Ba2LaRuO6 (space group R-3), +1.5% biaxial strain in the (0001) plane, other dimensions held by HLE17 (remark: not the ground state) => total magnetic moment per atom 0.30 μB/atom
Ga2In2Co2Fe (space group Fmmm, orthorhombic) by DFT (LDA) => total magnetic moment per atom 0.00 μB/atom
OsCaO4 (space group I41/a, tetragonal) by AM05 => total magnetic moment per atom 0.00 μB/atom
AlRuSr2O6 (space group Fm-3m, cubic), +0.5% biaxial strain in the (001) plane by HSE12s (remark: not the ground state) => total magnetic moment per atom 0.30 μB/atom
NiPdAg3 (space group P2/m, monoclinic), at 8 GPa by DFT (LDA) => total magnetic moment per atom 0.00 μB/atom
Co4Pd3Ni (space group C222, orthorhombic) by optPBE-vdW => total magnetic moment per atom 1.11 μB/atom
barium gadolinium tantalate (space group Fm-3m, cubic), on the lattice of Ba2ScTaO6 by hybrid DFT (HSE06) => total magnetic moment per atom 0.70 μB/atom
cubic perovskite BaCrO3 (space group Pm-3m) by r²SCAN+SOC (remark: not the ground state) => total magnetic moment per atom 0.40 μB/atom
L10 PtNi by LDA (VWN) => total magnetic moment per atom 0.45 μB/atom; vs measured: Ni0.5Pt0.5 (alloy, Fm-3m): saturation moment per atom 0.22 μB (average moment per atom)
Ga4Mn (space group Im-3m, cubic) by DFT (LDA) => total magnetic moment per atom 0.00 μB/atom
Fe3Ga (space group Immm), +1% uniaxial strain along [010] by DFT (LDA) => total magnetic moment per atom 1.27 μB/atom
Heusler Co2MnGa (space group Fm-3m), +3% uniaxial strain along [111] by DFT (r2SCAN) => total magnetic moment per atom 1.12 μB/atom; vs measured: unstrained Co2MnGa (L21, Fm-3m): saturation moment per atom 1.01 μB (spontaneous magnetisation at 4.2 or 5 K)
CuZnSr2O4 (space group Amm2, orthorhombic) by BEEF-vdW => total magnetic moment per atom 0.12 μB/atom
dimanganese arsenide (space group P4/nmm, tetragonal), +2% uniaxial strain along [100] by DFT-PBEsol => total magnetic moment per atom 1.62 μB/atom
Mn2FePd (space group Pmm2), at 4 GPa by DFT (r2SCAN) => total magnetic moment per atom 2.80 μB/atom
MnRh2Si (space group Fm-3m) by DFT (r2SCAN) => total magnetic moment per atom 1.25 μB/atom